1. InIrPd [#12]: AM05 (remark: doubtful: it includes the strain energy of another functional's geometry) formation energy -0.11 eV/atom
2. NiTi₃ [#223]: r2SCAN mean atomic volume 14.9 Å3/atom
3. SSe₅W₃ [#156]: r2SCAN+rVV10 formation energy -0.39 eV/atom
4. GaPbO3 [P-31m]: TASK calculated E_g^dir 0.484 eV
5. GeO₂SnSr₆ [#225]: HSE06 (remark: doubtful: the cell and its end members may not have kept one structure) formation energy referenced to the Pm3̄m phases of Sr₃SnO and Sr₃GeO 3.528 meV atom⁻¹
6. AlGaP₂ [#160]: HSE06 mean atomic volume 20.5 Å3/atom
7. Ag3AuInSn [P3m1]: PBEsol mean atomic volume 18.9 Å3/atom
8. MoSi2-type PdTi₂ [#139]: rMS-RPBEl electronic density of states near the Fermi level (within about 0.2 eV) 0.610 states/eV per atom, avg. Fermi velocity v_F 4.355 10⁵ m/s
9. AgCu₄Li₅ [#65], -2.25% uniaxial strain parallel to [100]: HSE06 lowest zone-center optical phonon frequency (negative if imaginary) 51.58 cm⁻¹
10. Al₂C₃Ta [#164], +2% equibiaxial strain in (101̄0): WC electronic density of states near the Fermi level (within about 0.2 eV) 0.291 states/eV per atom
11. cubic antiperovskite BrK₃O: PBEsol lowest zone-center optical phonon frequency (negative if imaginary) 50.35 cm⁻¹
12. F₆RbTc [#225], +2% equibiaxial strain in (110): r2SCAN E(ε) − E(0) 1.112 meV atom⁻¹, avg. in-plane stress (+ = tension) 0.316 GPa
13. AlAu₆Mg [#225]: mBEEF electronic density of states near the Fermi level (within about 0.2 eV) 0.285 states/eV per atom
14. CsH [#160]: r2SCAN mean atomic volume 32.0 Å3/atom [expt.: CsH (Fm-3m): volume = 32.40 Å³/atom (diffraction)]
15. GaLaPd₂ [#166], at the lattice parameters of LaPd₂Sn: PBEsol bulk resistivity at room temperature 25.0 uOhm cm
16. B₃CsS₅ [#1]: PBEsol bulk modulus 21 GPa
17. TaTi3C4 [Pm-3m]: PBEsol mean atomic volume 10.2 Å3/atom
18. AsLi₂NbO₆ [#148]: PBEsol bulk modulus 163 GPa
19. N₂PtY₂ [#139]: OFR2 (remark: doubtful: it includes the strain energy of another functional's geometry) formation energy -1.64 eV/atom
20. Ta2VSi2Ge [Cmmm]: HSE03 calculated E_gap 0.00 eV
21. Al₂CsRbS₄ [#5]: HSE06 (remark: doubtful: it includes the strain energy of another functional's geometry) formation energy referenced to the C2/c phases of RbAlS₂ and CsAlS₂ 2.965 meV atom⁻¹
22. Li₂STe₃Tl₂ [#5]: rev-vdW-DF2 lowest zone-center optical phonon frequency (negative if imaginary) 37.76 cm⁻¹
23. AsHgOSe [#5]: LDA hole effective mass (harmonic mean over directions) 0.715 m0
24. AlAs₂Ga₂Sb [#8]: PBEsol longitudinal wave velocity of the polycrystalline aggregate 4.794 km s⁻¹, v_t (polycrystal) 2.753 km s⁻¹, Debye temperature (elastic) 312.7 K